1. monoclinic Pb3GeO5 in No. 4: r2SCAN volume per atom 17.2 Å3/atom [expt.: volume = 16.69 Å³/atom (diffraction)]
2. Gd2Mo3O12 in Pba2: r2SCAN volume per atom 17.1 Å3/atom [expt.: volume = 17.03 Å³/atom (diffraction)]
3. V3CSe in Cmcm: r2SCAN volume per atom 12.6 Å3/atom
4. tetragonal BaZrO3 in No. 140: r²SCAN+rVV10 volume per atom 14.7 Å3/atom [expt.: BaZrO3 (Pm-3m): volume = 14.73 Å³/atom (diffraction)]
5. BiIn2Te3 in Immm: r2SCAN volume per atom 32.1 Å3/atom
6. rhombohedral Sc3TiN4 in No. 166: r2SCAN volume per atom 10.8 Å3/atom
7. triclinic Bi16MnTi15O56 in No. 2: r2SCAN volume per atom 12.7 Å3/atom
8. B2 YSb: r²SCAN+rVV10 volume per atom 27.1 Å3/atom [expt.: YSb (Fm-3m): volume = 29.28 Å³/atom (diffraction)]
9. UHfN2 in R-3m: r2SCAN volume per atom 13.1 Å3/atom
10. Bi2In4Se9 in P21/m: HSE06+D3 volume per atom 25.7 Å3/atom
11. triclinic BaMg8Cd7O16 in No. 2: r²SCANh volume per atom 11.5 Å3/atom
12. orthorhombic Ti5As3 in No. 62: r2SCAN volume per atom 16.0 Å3/atom
13. xenotime ErPO4: r2SCAN volume per atom 11.6 Å3/atom [expt.: volume = 11.73 Å³/atom (diffraction)]
14. orthorhombic Ag7CdCr8Hf8S32 in No. 42: r2SCAN volume per atom 20.5 Å3/atom
15. Ba7La16Cu4CoPt4O40 in P1: r²SCAN+U volume per atom 15.6 Å3/atom
16. trigonal Ti3NbAl2C2 in No. 156: PBEsol volume per atom 13.8 Å3/atom
17. rhombohedral CaBi2Te4 in No. 166: r2SCAN volume per atom 35.7 Å3/atom
18. triclinic Rh7ReSe36Cl24 in No. 1: r²SCAN+rVV10 volume per atom 26.0 Å3/atom
19. monoclinic Mn5O8 in No. 12: r²SCAN+U volume per atom 10.5 Å3/atom [expt.: volume = 10.42 Å³/atom (diffraction)]
20. orthorhombic Zr23TaN12 in No. 25: r2SCAN volume per atom 16.0 Å3/atom
21. rhombohedral KSmSe2 in No. 166: r²SCAN+rVV10 volume per atom 29.6 Å3/atom
22. orthorhombic Sr2SnO4 in No. 64: HSE06 volume per atom 14.8 Å3/atom
23. cubic ordered Mg0.75Zn0.25Se in No. 215: HSE06 volume per atom 25.6 Å3/atom
24. tetragonal BaOsB in No. 129: r2SCAN volume per atom 26.2 Å3/atom
25. tetragonal ordered ZnSn0.5Si0.5P2 in No. 82: r2SCAN volume per atom 20.7 Å3/atom
26. orthorhombic HoGeSi in No. 63: r2SCAN volume per atom 20.4 Å3/atom
27. triclinic La27Pt17Cu in No. 1: r2SCAN volume per atom 27.9 Å3/atom
28. tetragonal Nd4GeS3 in No. 139: r²SCAN+rVV10 volume per atom 24.7 Å3/atom
29. tetragonal GaAsO4 in No. 82, NM calculation: r2SCAN volume per atom 16.2 Å3/atom [expt.: GaAsO4 (P3121): volume = 13.61 Å³/atom (173 K, diffraction)]
30. orthorhombic Zr3CuS in No. 63: r2SCAN volume per atom 19.2 Å3/atom
31. rhombohedral K2Sr(CO3)2 in No. 166: r²SCAN+rVV10 volume per atom 14.6 Å3/atom
32. orthorhombic Sc3As2 in No. 62: r2SCAN volume per atom 20.6 Å3/atom [expt.: volume = 20.49 Å³/atom (diffraction)]